Simulation summary

r2SCAN run on Hf2MoNbN4 (P-6m2) finished: ρ = 11.46 g/cm³, average distance from each atom to its closest neighbor = 2.209 Å, lattice constant a = 3.013 Å, unit-cell parameter c = 11.10 Å, average Mo-site bond length (6 nearest neighbors) = 2.190 Å
MACE-MPA-0 (machine-learned potential) run on nickeline (NiAs) (#194), -1% equibiaxial strain in (0001) (remark: without LO-TO splitting) finished: highest phonon wavenumber at q = 0 (without LO–TO splitting) = 271 cm-1
PW91 run on Ti2TaWRu4 (P4/mmm) finished: average DOS within approximately ±0.2 eV of the Fermi level = 1.250 states/eV per atom
PET-OMat-S (machine-learned potential) run on Ag3Ca3PSb2 (#174) finished: Voigt–Reuss–Hill shear modulus = 29.44 GPa, Young's modulus E in the Hill approximation = 74.65 GPa, c11 = 87.34 GPa, c12 = 29.12 GPa, c13 = 39.42 GPa, c33 = 93.18 GPa
PBEsol run on cubic TiBaO3 finished: minimum optical phonon frequency ω_min at the Γ point (imaginary modes negative) = -176.8 cm-1, average ε_∞ = 6.766, mean long-wavelength refractive index = 2.601, refractive index difference n_e − n_o = 0.000; vs measured: refractive index 2.4 (cubic perovskite, single crystal); TiBaO3 (P4mm): electronic permittivity 5.8 (square of refractive index), size of the birefringence 0.064 (single crystal, at 600 nm)
PBEsol run on delta-MoN (#186), uniaxially strained by +3% along [0001] finished: mean strain normal to the load axis = -0.874 %
revPBE run on SnSe, two-dimensional (2D) nanosheet finished: ionisation energy = 4.4 eV
PBEsol run on Zr5SiN8 (#82) finished: calculated minimum vertical band gap = 1.490 eV
PET-OMat-S (machine-learned potential) run on ordered Zn0.25Cd0.75O (#215), (111)-plane biaxial strain: +1%, cell clamped out of plane finished: strain energy per atom = 2.178 meV/atom, direction-averaged in-plane stress σ_ip (positive for tension) = 2.164 GPa
LDA run on MoNi2Sn (Fm-3m), +1.5% biaxial strain in the (001) plane finished: net magnetization = 0.1 μB per atom
PBE+D3(BJ) run on As2S3 (#12) finished: ρ = 3.993 g/cm³, average distance from each atom to its closest neighbor = 2.383 Å, lattice constant a = 12.85 Å, b-axis lattice constant = 3.573 Å, unit-cell parameter c = 8.958 Å, lattice angle β of the conventional cell = 95.77 °; vs measured: As2S3 (orpiment, P21/c): density 3.43 g/cm³ (298 K)
PET-OMat-S+D3(BJ) (machine-learned potential) run on LiYNCl (R3m) finished: enthalpy of formation = -1.8 eV atom⁻¹
PBE run on CdLi6O4 (#137) finished: elastic Debye temperature θ_D = 482.2 K
HSE06@PBE run on CdZnSSe (P3m1), -1% biaxial strain in the (0001) plane finished: calculated minimum vertical band gap = 1.343 eV; vs measured: Cd0.5Zn0.5S0.5Se0.5 (wurtzite, P63mc): band gap 2.45 eV (film, 300 K, optical transmission)
PBE run on W2ZrC3 (P-3m1) finished: ρ = 12.28 g/cm³, average distance from each atom to its closest neighbor = 2.209 Å, lattice constant a = 3.155 Å, unit-cell parameter c = 7.766 Å, average W-site bond length (6 nearest neighbors) = 2.199 Å
LDA run on Hg3S2Se (#156) finished: minimum optical phonon frequency ω_min at the Γ point (imaginary modes negative) = 12.65 cm-1
PET-MAD-S 1.6 (machine-learned potential) run on YInN2 (R-3m) (remark: without LO-TO splitting) finished: highest phonon wavenumber at q = 0 (without LO–TO splitting) = 570 cm-1
PBE0@PBE run on WSnO5 (#31), -1.5% equibiaxial strain in (010) finished: calculated band gap = 3.4 eV
SevenNet-l3i5 (machine-learned potential) run on Nb5P6 (P63/mcm) finished: c44 = 73.10 GPa
LDA run on ScTaP2Cl2 (P-6m2) finished: average DOS within approximately ±0.2 eV of the Fermi level = 0.582 states/eV per atom
PBEsol run on Al4ZnCdO8 (#8) finished: enthalpy of formation = -2.5 eV atom⁻¹
PBE run on ScGa2AlN4 (P-42m) finished: calculated minimum vertical band gap = 2.939 eV
PBEsol run on GaPt7 (Fm-3m) finished: Poisson's ratio from the Hill-averaged bulk and shear moduli = 0.377, longitudinal sound speed in the polycrystalline material = 4.279 km/s, polycrystalline transverse sound velocity = 1.901 km/s, elastic Debye temperature θ_D = 259.6 K
PBE run on ScLa3O4Cl4 (#107) finished: volume per atom = 19 Å³ per atom